Computed values

At the GGA-PBEsol level, PbLaFe2O6 [R32] shows a volume of 11.2 Å³ per atom. According to SCAN, B2 AlCo [Pm-3m] has a volume of 11.1 Å³ per atom. At the GFN1-xTB (tight binding) level, In3AlN4 [Cm] (under biaxial strain of -1.5% in the (001) plane) shows a volume of 15.8 Å³ per atom. At the GGA-PBE level, Ba2AuSbS4 [Pmmm] (at a pressure of 0.5 GPa) (remark: doubtful: it relaxed to a cell whose proportions differ from the given one's by over 8%) shows a volume of 28.4 Å³ per atom. According to PBE+D3(BJ), Ga3AlN4 [Pm] (Pm order with 33% unlike pairs) has a volume of 11.3 Å³ per atom. In the lab, MgSiO3 (Pbca) shows a volume of 10.41 Å³/atom (diffraction). According to rigid-ion Morse (force field), MgSiO3 [Cm] has a volume of 10.1 Å³ per atom. According to GGA-PBEsol, CdHgZnS3 [Imm2] has a volume of 23.0 Å³ per atom. At the LAK level, cubic aluminum phosphide (+3% [001] uniaxial strain) shows a volume of 21.0 Å³ per atom. At the LDA level, Ge2SSe [Pmc21] shows a volume of 20.1 Å³ per atom. Experiment gives unstrained Ge (P43212) a volume of 20.45 Å³/atom (diffraction). According to GFN1-xTB (tight binding), ST12 germanium (+0.75% [110] uniaxial strain) has a volume of 22.4 Å³ per atom. At the GGA-PBE level, TaSbO5 [I4mm] (at 4.5 GPa) shows a volume of 18.1 Å³ per atom. At the r²SCAN level, Sn3Si5 [P-43m] shows a volume of 25.2 Å³ per atom. According to GFN1-xTB (tight binding), GeSi2N4 [Pm] (+1.5% [010] uniaxial strain) has a volume of 11.9 Å³ per atom. According to rigid-ion Morse (force field), Ba3ZrTi2O9 [P4mm] (-1% [001] uniaxial strain) has a volume of 13.5 Å³ per atom. At the Stillinger-Weber (force field) level, HgZnS2 [P3m1] (under biaxial strain of +2% in the (11-20) plane) shows a volume of 22.8 Å³ per atom. According to GGA-PBE, GaAlNAs [R3m] has a volume of 16.2 Å³ per atom. At the PET-MAD-S 1.6 (machine-learned potential) level, Cs2AgLaCl6 [Fm-3m] shows a volume of 33.1 Å³ per atom. In experiments on unstrained PbWO4 (P21/c), the volume is 14.89 Å³/atom (diffraction). At the PET-OMat-S (machine-learned potential) level, raspite (PbWO4) [P21/c] (-0.5% uniaxial strain along [100]) shows a volume of 15.9 Å³ per atom. According to LDA, MgZnSSe [P3m1] has a volume of 21.7 Å³ per atom. In the lab, Ti (P63/mmc) shows a volume of 17.66 Å³/atom (diffraction). At the r²SCAN level, Ti [Fm-3m] shows a volume of 17.4 Å³ per atom. According to GGA-PBE, Zn2SSe [P3m1] has a volume of 21.8 Å³ per atom. At the MACE-MPA-0 (machine-learned potential) level, TaNb3Se8 [P2/m] (+0.75% [100] uniaxial strain) shows a volume of 22.4 Å³ per atom. Measurements on CsO (Immm) at ambient pressure find a volume of 26.11 Å³/atom (diffraction). According to GGA-PBE, CsO [Immm] (at 1 GPa) has a volume of 26.4 Å³ per atom. According to r²SCAN, Ga2BAs3 [P3m1] (under biaxial strain of -1% in the (0001) plane) has a volume of 19.5 Å³ per atom.